Calculated properties

formula & space group & case & method & result & experiment \\
\hline
monoclinic sodium hexafluoroscandate & - & - & r2SCAN+rVV10 & theoretical density 3.02 g/cm3; formation energy ΔE_cp relative to the most competing phases -14 meV per atom; cohesive energy per atom 4.84 eV/atom & density 2.87 g/cm³ (β, X-ray density, X-ray diffraction) \\
orthorhombic Al1 Cu1 Zr1 & Imma & - & r2SCAN & calculated electronic band gap 0.00 eV & - \\
L10 MnGa & - & - & r2SCAN & theoretical density 7.33 g/cm3; formation energy ΔE_cp relative to the most competing phases -50 meV per atom; cohesive energy per atom 3.27 eV/atom; electronic density of states at the Fermi level N(E_F) 0.33 per eV per atom & - \\
monoclinic Al2 Be1 N4 Si1 (010) surface & Pc & - & r2SCAN & surface energy σ 1.87 J/m^2 & - \\
pyroxene CaCoGe2O6 & - & - & r2SCAN+U & shear modulus G 51 GPa; tensile modulus 133 GPa & - \\
CuZn2GaTe4 & I-42m & - & HSE06+D3 & calculated E_g (direct) 1.91 eV; calculated SOC-corrected band gap 1.62 eV; theoretical density 5.98 g/cm3; formation energy ΔE_cp relative to the most competing phases 4 meV per atom & - \\
orthorhombic sodium iron trifluoride & Cmcm & - & r2SCAN+U & shear modulus G 27 GPa; tensile modulus 72 GPa & - \\
orthorhombic Cs1 F6 Fe1 Mg1 & Imma & - & r2SCAN+U & shear modulus G 35 GPa; tensile modulus 88 GPa & - \\
half-Heusler LiInSn (331) surface & - & - & r2SCAN & surface energy σ 0.57 J/m^2 & - \\
KCuHfS3 & Cmcm & - & r2SCAN & shear modulus G 29 GPa; tensile modulus 72 GPa & - \\
tetragonal B2 C2 Sr1 & I4/mcm & - & AFQMC on cohesion (against r2SCAN) & auxiliary-field quantum Monte Carlo correction to the cohesive energy -0.17 eV/atom & - \\
orthorhombic S1 Se1 Si1 & Ima2 & - & r2SCAN+rVV10 & theoretical density 2.91 g/cm3; formation energy ΔE_cp relative to the most competing phases 18 meV per atom; cohesive energy per atom 4.13 eV/atom & S1 Se1 Si1 (phase not stated): density 2.63 g/cm³ (orthorhombic, shock-synthesised) \\
NiAgBi2 & P-3m1 & - & r2SCAN+rVV10 & volume 22.1 A^3/atom & - \\
Co2TaGa & Fm-3m & (331) surface & r2SCAN & surface energy σ 2.77 J/m^2 & - \\
triclinic Nb4 O12 V1 & P1 & - & r2SCAN+U & theoretical density 4.75 g/cm3; formation energy ΔE_cp relative to the most competing phases 49 meV per atom & - \\
tetragonal Fe1 La1 O4 Sr1 (110) surface & I4mm & - & r2SCAN+U & VBM depth below vacuum 5.13 eV & - \\
chalcopyrite CdSnP2 & I-42d & - & the RPA on a second structure type (on r2SCAN's orbitals) & relative energy of the α-NaFeO2 structure type in the random-phase approximation 205 meV per atom; absolute RPA energy difference from the α-NaFeO2-type structure 205 meV per atom & - \\
tetragonal Ba2 Ir1 N2 (001) surface & I4/mmm & - & r2SCAN & surface energy σ 0.60 J/m^2 & - \\
monoclinic O9 Se3 Te1 & Cc & - & diffusion Monte Carlo on cohesion (with LDA's fixed nodes, against r2SCAN) & DMC correction to the cohesive energy -0.20 eV/atom & - \\
tetragonal Al1 In1 S4 Zn1 & I-4 & - & r2SCAN & theoretical density 3.50 g/cm3; formation energy ΔE_cp relative to the most competing phases 3 meV per atom; cohesive energy per atom 3.77 eV/atom & - \\
rhombohedral sodium indate & R-3m & - & r2SCAN & theoretical density 5.72 g/cm3; formation energy ΔE_cp relative to the most competing phases -173 meV per atom; cohesive energy per atom 4.16 eV/atom & - \\
delafossite silver aluminium oxide & R-3m & - & r2SCAN & K_0 176 GPa & - \\
orthorhombic Ca2 Cu2 Sn1 & Cmmm & - & r2SCAN & net magnetization 0.00 μB/atom & - \\
cubic tantalum(II) oxide & Pm-3m & - & r2SCAN & net magnetization 0.00 μB/atom & - \\
perovskite YVO3 & Pnma & - & HSE06 & volume 11.2 A^3/atom & volume 11.14 Å³/atom (diffraction) \\
Zr2Nb & P4/nmm & - & r2SCAN & volume 21.5 A^3/atom & - \\
orthorhombic Al1 K3 Sb2 & Ibam & - & HSE06 & calculated E_g (direct) 1.52 eV & - \\
Li4P2O7 & P-1 & - & HSE06 & volume 11.0 A^3/atom & Li4P2O7 (P21/c): volume 10.96 Å³/atom (diffraction) \\
tetragonal Ag9 Al2 Sr1 (110) surface & I4_1/amd & - & r2SCAN & work function φ 3.71 eV & - \\
monoclinic As1 Rh1 Sb1 & P2_1/c & - & r2SCAN & volume 19.7 A^3/atom & - \\
triclinic Ba1 Na1 O9 P3 & P-1 & - & r2SCAN+rVV10 & theoretical density 3.44 g/cm3; formation energy ΔE_cp relative to the most competing phases 10 meV per atom; cohesive energy per atom 5.49 eV/atom & - \\
tetragonal Cu1 Sb2 Ti5 & I4/mcm & - & r2SCAN & volume 17.4 A^3/atom & - \\